Computed values

With DFT (PBEsol), we obtain for monoclinic NbTaO5 (Pm, no. 6) (uniaxial strain ∥ [100]: -0.75%) a calculated direct band gap of 2.107 eV.
With B3PW91, we obtain for 2H-WSe2 (P63/mmc) (+0.8% uniaxial strain along [1-100]) a calculated direct band gap of 2.561 eV. Experiment gives unstrained WSe2 (2H, P63/mmc) a smallest direct gap of 1.78 eV (single crystal, 117 K, A exciton series limit, n = 2 to 5, thickness above 200 nm, exciton absorption series).
Calculations on tetragonal Ge2ZrTiO6 (P4/mmm, no. 123) (at 8 gigapascals) with HSE06 hybrid DFT yield a calculated direct band gap of 2.751 eV.
With HSE06@PBE, we obtain for tetragonal SnSiGe2 (I-42d, no. 122) (+1.5% (001) biaxial strain) a calculated direct band gap of 0.794 eV.
With revPBE, we obtain for trigonal Zn2MgS2Se (P3m1, no. 156) (-3% (0001) biaxial strain) a calculated direct band gap of 1.620 eV.
With rSCAN, we obtain for ScGaAl2Se6 (R3) a calculated direct band gap of 1.279 eV.
With HSE06@PBE, we obtain for monoclinic AlGaRb6O6 (Cm, no. 8) (-1.2% (001) biaxial strain) a calculated direct band gap of 4.039 eV.
With DFT (PBEsol), we obtain for orthorhombic TaPb2ScO6 (Amm2, no. 38) (uniaxial ε_[001] = +1%, ε_⊥ = 0) a calculated direct band gap of 2.848 eV.
Calculations on GeSiO4 (P63) (-0.5% biaxial strain in the (0001) plane) with DFT (PBEsol) yield a calculated direct band gap of 4.409 eV.
With GW (G0W0@PBE), we obtain for ScNbO4 (P-4m2) (at 20 GPa) a calculated direct band gap of 3.434 eV. As measured, ScNbO4 (monoclinic wolframite-type, P2/c) at ambient pressure has a band gap of 4.8 eV (powder, UV-vis diffuse reflectance).
With HSE06@PBE, we obtain for fluorite-type barium fluoride (-3% (110) biaxial strain) a calculated direct band gap of 8.818 eV. As measured, unstrained BaF2 (fluorite, Fm-3m) has a smallest direct gap of 11.0 eV (single crystal, Γ15-Γ1 interband transition, above exciton peak, reflection spectra).
With HSE06 hybrid DFT, we obtain for WMoSi4 (P2) (+3% biaxial strain in the (001) plane, other dimensions held) a calculated direct band gap of 0.878 eV.
Calculations on CuAu-ordered AlGaN2 (P-4m2, no. 115) with DFT-LDA yield a calculated direct band gap of 2.861 eV.
With HSE06 hybrid DFT, we obtain for tetragonal Al2Ga3N5 (I-4m2, no. 119) a calculated direct band gap of 3.900 eV. Experimentally, Al0.4Ga0.6N (alloy, wurtzite, P63mc) has a band gap of 4.22 eV (film, 295 K, optical transmission).
Calculations on GeSi3 (Imm2) (+1.5% biaxial strain in the (010) plane) with GW (G0W0@PBE) yield a calculated direct band gap of 1.038 eV.
Calculations on tetragonal Ti2CaSrO6 (P4/mmm, no. 123) (same cell size and shape as SrCaHf2O6) with PBE+U yield a calculated direct band gap of 2.258 eV.
Calculations on orthorhombic ZrHf3O8 (Amm2, no. 38) with DFT-LDA yield a calculated direct band gap of 4.345 eV.
With WC, we obtain for a two-dimensional (2D) nanosheet of indium(I) chloride (same cell size and shape as InBr) a calculated direct band gap of 2.818 eV.
Calculations on rhombohedral scandium aluminate (R3c, no. 161) with GW (G0W0@PBE) yield a calculated direct band gap of 7.472 eV.
With DFT (PBEsol), we obtain for tetragonal Hf2LaKO6 (I-42m, no. 121) a calculated direct band gap of 4.109 eV.
Calculations on KAsO2 (Pbcm) (+2% biaxial strain in the (100) plane) with SCAN yield a calculated direct band gap of 4.194 eV.
Calculations on cubic STO (same cell size and shape as BaTiO3) with DFT (PBE) yield a calculated direct band gap of 2.104 eV. In the lab, unstrained SrTiO3 (cubic perovskite, Pm-3m) shows a smallest direct gap of 3.75 eV (Γ-Γ).
Calculations on triclinic SiGe3N4O2 (P1, no. 1) (uniaxial strain ∥ [010]: -1.6%) with DFT (PBE) yield a calculated direct band gap of 3.193 eV.
Calculations on wurtzite beryllium sulfide with HSE06@PBE yield a calculated direct band gap of 6.214 eV.
Calculations on monoclinic Nb2TaAsO10 (Pm, no. 6) (at 2.5 gigapascals) with GLLB-SC yield a calculated direct band gap of 3.772 eV.
With r²SCAN0, we obtain for Pb3SnTi2O9 (Pmm2) a calculated direct band gap of 4.210 eV.
Calculations on orthorhombic potassium plumbite (Immm, no. 71) with AM05 yield a calculated direct band gap of 0.199 eV.
With GW (G0W0@PBEsol), we obtain for rhombohedral LaKSTe (R3m, no. 160) a calculated direct band gap of 3.244 eV.
Calculations on Na2ClF (P4/mmm) with r²SCAN+rVV10 yield a calculated direct band gap of 6.192 eV.
With PBE+D3(BJ), we obtain for trigonal Ga4Te3S (P3m1, no. 156) (biaxially strained by -3% in the (0001) plane, cell otherwise fixed) a calculated direct band gap of 0.550 eV.
Calculations on LuNaCs2Cl6 double perovskite with PBE0@PBE yield a calculated direct band gap of 7.404 eV.
With DFT-LDA, we obtain for monoclinic ZnMgCl4 (C2/m, no. 12) (biaxially strained by +1.6% in the (100) plane, cell otherwise fixed) a calculated direct band gap of 4.043 eV.